Calculations on RhMnTiGe (space group #216) (+1.6% biaxial strain in the (001) plane) with PBEsol+DMFT yield a largest lasting moment of a d shell in the paramagnet of 0.131 μB and a largest instantaneous moment of a d shell of 1.832 μB. Calculations on AlCa₂N₄ (space group #139) with SevenNet-0 (machine-learned potential) yield a lowest optical phonon at the zone centre (negative if imaginary) of 73.22 cm⁻¹. With r2SCAN meta-GGA, we obtain for Zn₃Al (space group #221) (on the lattice of AlPd3) a density of states within about 0.2 eV of the Fermi level of 0.280 states/eV per atom and a mean Fermi velocity of 13.92 10⁵ m/s. With DFT (PBEsol), we obtain for Ti2GeSi3 (space group Pmm2) a density of states within about 0.2 eV of the Fermi level of 0.476 states/eV per atom, a Drude plasma energy (mean over directions) of 5.750 eV and a resistivity times mean free path, ρλ (mean over directions) of 9.827 10⁻¹⁶ Ω m². Calculations on Mg3Ca (space group I4/mmm) with DFT (PBEsol) yield a phonon-limited resistivity at 300 K of 11.1 μΩ cm. With MS-PBEl, we obtain for Ag2Ni2AsP (space group P4mm) a density of states within about 0.2 eV of the Fermi level of 0.690 states/eV per atom. With PET-OMat-S (machine-learned potential), we obtain for V2Zn3 (space group P-1) a highest zone-centre vibration of the computed cell of 288.5 cm⁻¹. With r²SCAN+rVV10, we obtain for 1T-HfSe₂ (+3.6% shear strain between [1-100] and [11-20]) a mean distance to the nearest neighbour of 2.651 Å, a shortest distance from Se to its first shell of neighbours of 2.651 Å and a longest distance from Se to its first shell of neighbours of 2.682 Å. Calculations on Ga₂Cr₄VTa (space group #139) with MACE-MPA-0 (machine-learned potential) yield a volume of 13.8 Å³/atom. Calculations on CuRhTe₄ (space group #10) with DFT (PBEsol) (remark: without LO-TO splitting) yield a top optical phonon of 213 cm-1. Calculations on InHg₂CuTe₄ (space group #8) (+3.6% biaxial strain in the (010) plane) with DFT (PBEsol) yield a volume of 33.2 Å³/atom. With HSE06 hybrid DFT, we obtain for BeCu2SnTe4 (space group I-4) (-0.8% uniaxial strain along [100]) a calculated band gap of 0.86 eV. Calculations on HgCd₆S₆Se (space group #160) with HSE06 hybrid DFT yield a calculated smallest direct gap of 1.307 eV. Calculations on GaCu₂BTe₄ (space group #82) (+1% uniaxial strain along [100], other dimensions held) with DFT-LDA yield a calculated smallest direct gap of 0.722 eV. Calculations on GaInAuTi (space group #47) with WC yield a calculated band gap of 0.00 eV. Calculations on Ga3PAsSb (space group C222) with r2SCAN meta-GGA yield a lattice constant a of 5.750 Å, a lattice constant b of 17.25 Å, a lattice constant c of 5.751 Å, a density of 5.085 g/cm³ and a mean distance to the nearest neighbour of 2.456 Å. With DFT (PBEsol), we obtain for AlTaTi₂C₂ (space group #186) a bulk modulus of 187 GPa. With DFT (PBEsol), we obtain for Al₂MoW₃C₂ (space group #156) an elastic constant C33 of 374.3 GPa, an elastic constant C44 of 145.1 GPa, a Poisson's ratio (Hill average) of 0.274, a longitudinal speed of sound in a polycrystal of 5.682 km/s, a transverse speed of sound in a polycrystal of 3.170 km/s and an elastic Debye temperature of 446.3 K. Calculations on berndtite (SnS₂) (space group #164) (+1.5% shear strain between [11-20] and [1-100]) with r²SCAN+D3(BJ) yield an energy relative to the unstrained cell of 0.813 meV/atom and a shear stress of 0.753 GPa. Calculations on CdLi₂GeSe₂Te₂ (space group #5) with SevenNet-l3i5 (machine-learned potential) yield a volume of 28.5 Å³/atom. Calculations on Sn₄HfS₆Se₄ (space group #156) (-0.75% biaxial strain in the (0001) plane) with HSE06+D3(BJ) yield a calculated smallest direct gap of 1.789 eV. With MACE-MPA-0+D3(BJ) (machine-learned potential), we obtain for BiSbAlS₄Br (space group #8) a lowest optical phonon at the zone centre (negative if imaginary) of 47.78 cm⁻¹. With r²SCAN+rVV10, we obtain for MnNbTa (space group #46) a density of states within about 0.4 eV of the Fermi level of 1.060 states/eV per atom and an energy of mixing from Nb2Mn and Ta2Mn in the I4/mcm structure of 66.83 meV/atom. With DFT (PBEsol), we obtain for FeAlSr₆O₂ (space group #225) (remark: doubtful) a density of states within about 0.4 eV of the Fermi level of 0.973 states/eV per atom and a largest spin moment on one atom of 2.760 μB. With DFT-LDA, we obtain for SeTe2 (space group P1) a calculated band gap of 0.51 eV. Calculations on SnAuCo (space group #139) with r2SCAN meta-GGA (remark: without LO-TO splitting) yield a top optical phonon of 220 cm-1. With HSE06 hybrid DFT, we obtain for Ni₅Ta (space group #65) (-2.25% biaxial strain in the (001) plane) a calculated band gap of 0.00 eV. Calculations on B1 SrO with rigid-ion Morse (force field) yield a volume of 17.0 Å³/atom. In the lab, it shows a volume of 17.01 Å³/atom (diffraction). Calculations on Mn₂N (space group #194) (at 6 GPa) with LAK yield a volume of 8.8 Å³/atom. With r2SCAN meta-GGA, we obtain for Sc₂Se₃ (space group #62) (+4.5% biaxial strain in the (001) plane) a volume of 22.3 Å³/atom. With r2SCAN meta-GGA, we obtain for InAgTe₂ (space group #121) (+1% biaxial strain in the (110) plane) an energy relative to the unstrained cell of 1.008 meV/atom and a mean in-plane stress, positive in tension of 0.449 GPa. With PET-OMAD-S (machine-learned potential), we obtain for Cu3PS4 (space group Pmn21) a volume of 16.7 Å³/atom. As measured, Cu3PS4 (Pmn21) has a volume of 17.52 Å³/atom (diffraction).